Calculated properties

[PBEsol+SOC] NpCo2 (Fd-3m), +2.25% biaxial strain in the (001) plane: density of states within about 0.2 eV of the Fermi level = 2.595 states/eV per atom, largest spin moment on one atom = 0.008 μB [measured: unstrained NpCo2 (Fd-3m): ordered moment 0.5 μB (powder, for Np, 5 K, polarized neutron diffraction at 60 kOe)]
[HSE06] YOs2GeP (I4mm, tetragonal): density of states within about 0.2 eV of the Fermi level = 0.283 states/eV per atom
[GW (G₀W₀@HSE06)] SiGe5O12 (Cm, monoclinic), at 3 GPa: theoretical smallest direct gap = 7.325 eV
[SevenNet-l3i5 (machine-learned potential)] Ti5NbNi6 (Immm, orthorhombic) (remark: without LO-TO splitting): highest zone-center phonon = 270 cm-1
[r2SCAN] Fe2Pt2PdNi (P4mm): theoretical band gap = 0.00 eV
[r2SCAN] Sc2TaCo (Imm2, orthorhombic), +2% biaxial (010) strain at constant perpendicular cell length: theoretical band gap = 0.00 eV
[SCAN] WRhCoCu (F-43m): magnetic moment = 0.28 μB/atom
[LC-ωPBE] CsLiHgTe2 (I-4m2, tetragonal): volume = 32.9 Å³/atom
[r2SCAN] LaCoPtSi2 (P4/nmm, tetragonal), treated as non-magnetic: volume = 17.2 Å³/atom
[HSEsol] MoMn2Al5 (I4/mmm, tetragonal) (remark: doubtful): volume = 14.4 Å³/atom
[HSE06@PBE] Cd2ZnS2Se (P3m1, trigonal), at 3 GPa: theoretical smallest direct gap = 1.640 eV
[HSE06] In3AlGa2P3Sb3 (P31m, trigonal), P31m ordered phase, 67% dissimilar pairs: theoretical band gap = 0.64 eV
[r2SCAN] Sr2Cu2TiSe5 (C2/m, monoclinic): density = 5.394 g/cm³, mean distance to the nearest neighbour = 2.549 Å, lattice constant a = 13.42 Å, lattice constant b = 3.991 Å, lattice constant c = 9.538 Å, β of the conventional cell = 116.1 °
[PET-MAD-S 1.6+D3(BJ) (machine-learned potential)] CaMgGe2P4 (I-4, tetragonal): volume = 22.5 Å³/atom
[MACE-MPA-0 (machine-learned potential)] FeCoSi (Pnma, orthorhombic), (010) plane strained biaxially by +1.2%: energy relative to the unstrained cell = 2.909 meV/atom, mean in-plane stress, positive in tension = 3.379 GPa
[PBEsol] SrTi3O7 (P21/m, monoclinic), +2% [100] uniaxial strain, lateral dimensions fixed: electron effective mass = 1.55 m_e
[PBEsol] Li4Nb4SO7 (Cm, monoclinic), +2.25% biaxial (001) strain at constant perpendicular cell length: electron effective mass = 2.69 m_e
[PET-OMat-S (machine-learned potential)] Nd2FeCrO6 (P4/mmm, tetragonal) (remark: without LO-TO splitting): highest zone-center phonon = 688 cm-1
[HSE06+BSE] double perovskite Sr2AlNbO6, (111) plane strained biaxially by +0.75%: binding energy of the lowest direct exciton = 0.716 eV, refractive index at 589 nm with excitons = 2.187
[MS1] Ti2V2Si2C (Cm, monoclinic), at 6 GPa: density of states within about 0.2 eV of the Fermi level = 0.589 states/eV per atom
[HSE06] ordered Na0.5Li0.5VSe1.5S0.5 (C2/m, monoclinic), (001) plane strained biaxially by +3% (remark: doubtful): hole mass (harmonic mean over directions) = 1.219 m_e
[HSE06] LiAlSe2 (I-42d, tetragonal): volume = 23.1 Å³/atom
[r2SCAN] Fe2Rh5Pt (I4/mmm, tetragonal): volume = 13.7 Å³/atom
[HSEsol] CsUAuTe3 (Cmcm): magnetic moment = 0.33 μB/atom
[PET-MAD-S 1.6 (machine-learned potential)] RuTi4Al5 (P4/mmm, tetragonal): shear modulus (Hill average) = 73.15 GPa, Young's modulus (Hill average) = 182.3 GPa, elastic constant C11 = 216.5 GPa, elastic constant C12 = 52.80 GPa, elastic constant C13 = 92.06 GPa, elastic constant C33 = 171.0 GPa
[PBE0] CoAsO4 (P2/m, monoclinic): theoretical smallest direct gap = 5.172 eV
[TASK] Sn2SeTe (Pmn21), +0.8% uniaxial strain along [100]: hole mass (harmonic mean over directions) = 0.200 m_e
[PBEsol] NbVReMoB4 (Amm2): density of states within about 0.4 eV of the Fermi level = 0.432 states/eV per atom
[HSE06] Ba3NiO4 (R-3c, rhombohedral), +2% [0001] uniaxial strain, lateral dimensions fixed: magnetic moment = 0.25 μB/atom
[WC] Hf4S (Pm-3m, cubic): density of states within about 0.2 eV of the Fermi level = 0.718 states/eV per atom
[r2SCAN] CsFeO2 (Fd-3m) (remark: not the ground state): lattice constant a = 8.602 Å, density = 4.607 g/cm³, mean distance to the nearest neighbour = 2.288 Å
[r2SCAN] Rh2AgGe (Pm-3m, cubic): density = 10.97 g/cm³, mean distance to the nearest neighbour = 2.576 Å, lattice constant a = 6.162 Å